First-principles data

Task: estimate the DFT-r2SCAN result for radium cobalt scandium oxide (Ra₃CoScO₆) (I4mm).
Answer: cell volume per atom 17.2 Å³ per atom

Q: What does DFT-r2SCAN give for ScBO₃ (scandium borate) (C2/c)?
A: The cell volume per atom is 9.5 Å³ per atom.
In experiments on ScBO3 (R-3c), the volume is 9.93 Å³/atom (diffraction).

Q: What does r2SCAN+rVV10 give for BaGaGeH (P3m1)?
A: The cell volume per atom is 20.9 Å³ per atom.

Q: What does r2SCAN+rVV10 give for NaGaBr₄ (sodium tetrabromogallate) (P2₁2₁2₁)?
A: The cell volume per atom is 29.9 Å³ per atom.

Task: estimate the r2SCAN+rVV10 result for LaAcTh₄ intermetallic (P3m1).
Answer: cell volume per atom 33.7 Å³ per atom

Q: What does DFT-PBE give for IrSi (iridium monosilicide) (Cmcm)?
A: The cell volume per atom is 13.8 Å³ per atom.
Experimentally, IrSi (Pnma) has a volume of 13.99 Å³/atom (diffraction).

Task: estimate the DFT-r2SCAN result for potassium magnesium chloride (K₂MgCl₄) (I4/mmm).
Answer: cell volume per atom 27.2 Å³ per atom

Q: What does r2SCAN+rVV10 give for Ta₇Mo₂Tl intermetallic (P4/nmm)?
A: The cell volume per atom is 18.2 Å³ per atom.